DFT results

crystal; space group; system; functional; remark; V/N [Å³ per atom]; measured
RuVSi; P63/mmc; -; PBEsol; -; 12.8; -
Sr2RuAlO6; Fm-3m; +1.5% biaxial strain in the (001) plane; HSE12s; not the ground state; 11.4; -
RbCsH2S2; Pm; -; PBEsol; -; 27.7; -
SiGeS2Se2; Imma; -; rVV10; -; 25.6; -
TiZr2S6; C2/m; -; vdW-DF2; -; 23.7; -
HgTe; F-43m; +0.5% biaxial strain in the (110) plane; r2SCAN; -; 35.7; unstrained HgTe (F-43m): volume 33.50 Å³/atom (diffraction)
Al4CuMo; I4/mmm; -; WC; -; 17.6; -
Pd2RbCs3Te2Se2; P1; -; PBEsol; -; 33.5; -
LaKTe2; R-3m; -; PET-OMat-S+D3(BJ) (machine-learned potential); -; 37.6; volume 38.36 Å³/atom (diffraction)
Ir2Te; P63/mmc; -; PBEsol; -; 18.3; -
ordered Mo0.5W0.5Ge2; Cmmm; at 9 GPa; r2SCAN; -; 14.4; -
LaNa2RbI6; R3; -; PBEsol; -; 43.0; -